Calculated properties

We ran PET-OMAD-S (machine-learned potential) on Ag₃TeSe₄ (C2/m, No. 12) and found that its volume is 21.5 Å³ per atom. When WNi₂ (Cmcm, No. 63) (+1% equibiaxial strain in (001)) is calculated with r2SCAN, the volume is 12.3 Å³ per atom. We ran EAM (force field) on FePt₃Ni₄ (Immm, No. 71) and found that its volume is 12.1 Å³ per atom. We ran MACE-MPA-0 (machine-learned potential) on NaSeO₄ (P1̄, No. 2) and found that its volume is 15.2 Å³ per atom. We ran PET-OMat-S (machine-learned potential) on Ti₄NbW₃Cu₄ (P1̄, No. 2) and found that its volume is 15.0 Å³ per atom. We ran MACE-MPA-0 (machine-learned potential) on Gd₂HfN₂S₂ (I4/mmm, No. 139) and found that its volume is 17.2 Å³ per atom. We ran r2SCAN on SrCaO₂ (P3̄m1, No. 164) (P3̄m1 site ordering, fraction of unlike pairs = 25%) and found that its volume is 15.3 Å³ per atom. When CuAlSTe (C2) is calculated with HSE06, the volume is 22.9 Å³ per atom. When Li₂ZnBr₂I₂ (P1, No. 1) is calculated with HSE06, the volume is 31.9 Å³ per atom. We ran rev-vdW-DF2 on PdHCl₆ (C2/m, No. 12) and found that its volume is 21.4 Å³ per atom. When WMoRu₅Ir (Amm2, No. 38) is calculated with PBEsol, the volume is 13.9 Å³ per atom. When RaSr₂Pb₆As₆ (P3̄1m, No. 162) is calculated with MS0, the volume is 31.6 Å³ per atom. We ran r2SCAN+SOC on UNi₄Zn (F4̄3m, No. 216) (+1.6% equibiaxial strain in (001)) and found that its volume is 13.3 Å³ per atom. In experiments on unstrained BiVO4 (I41/amd), the volume is 14.63 Å³/atom (diffraction). When tetragonal zircon BiVO₄ (uniaxially strained by +1.5% along [001]) is calculated with r2SCAN, the volume is 14.4 Å³ per atom. We ran PBEsol on LaYRe₂CSi₂ (Cm, No. 8) and found that its volume is 17.6 Å³ per atom. When Mn₃CoPtNi₇ (Pmm2, No. 25) is calculated with PBEsol, the volume is 11.2 Å³ per atom. When unstrained Y3TaO7 (C2221) is measured, the volume is 13.17 Å³/atom (diffraction). When Y₃TaO₇ (Cmcm, No. 63) (-2% equibiaxial strain in (010)) is calculated with r2SCAN, the volume is 12.9 Å³ per atom. When Pt₂Ag₃ (I4/mmm, No. 139) is calculated with PBEsol, the volume is 15.8 Å³ per atom. We ran PET-OMat-S (machine-learned potential) on NpSi₂ (C2/c, No. 15) and found that its volume is 18.1 Å³ per atom. We ran r2SCAN+rVV10 on CsRbMgCrH₆ (P3m1, No. 156) (AFM, alternating (101̄0) planes) and found that its volume is 16.4 Å³ per atom. When Ta₃Ni₄ (I4/mmm, No. 139) is calculated with MACE-MPA-0 (machine-learned potential), the volume is 14.0 Å³ per atom. We ran WC on LaCuCoP₂ (I4̄m2, No. 119) and found that its volume is 15.5 Å³ per atom. We ran MACE-MPA-0 (machine-learned potential) on BaSrGeS₄ (P2₁/m, No. 11) (uniaxially strained by -1.6% along [100]) and found that its volume is 27.3 Å³ per atom. In the lab, Ag (Fm-3m) shows a volume of 16.87 Å³/atom (diffraction). When Ag (Fm3̄m, No. 225) is calculated with LDA, the volume is 16.3 Å³ per atom. Experiment gives C22H12S4 (P-1) at ambient pressure a volume of 10.92 Å³/atom (93 K, diffraction). When C₂₂H₁₂S₄ (P1̄, No. 2) (at a pressure of 1 GPa) is calculated with rVV10 (remark: doubtful: the cell isn't fully relaxed), the volume is 10.2 Å³ per atom. We ran LDA+U on AgSc₂AlO₅ (P3m1, No. 156) and found that its volume is 11.4 Å³ per atom. We ran AM05 on Mg₃Zr₄Al (P4/mmm, No. 123) and found that its volume is 20.7 Å³ per atom. Experimentally, Na3SbO4 (P2/c) has a volume of 12.21 Å³/atom (diffraction). When Na₃SbO₄ (P4̄3n, No. 218) is calculated with MACE-MPA-0 (machine-learned potential), the volume is 15.6 Å³ per atom. We ran r2SCAN on Cd₂Hf₃O₈ (C2/m, No. 12) and found that its volume is 13.9 Å³ per atom. When BaZrN₂ (P4/nmm, No. 129) (uniaxially strained by +3% along [001]) is calculated with r2SCAN, the volume is 18.5 Å³ per atom. Experiment gives MoSi2 (I4/mmm) a volume of 13.42 Å³/atom (diffraction). When C40 MoSi₂ is calculated with vdW-DF3-opt1, the volume is 13.5 Å³ per atom. We ran optB88-vdW on Lu₂Pt₂In (P4/mbm, No. 127) and found that its volume is 21.2 Å³ per atom.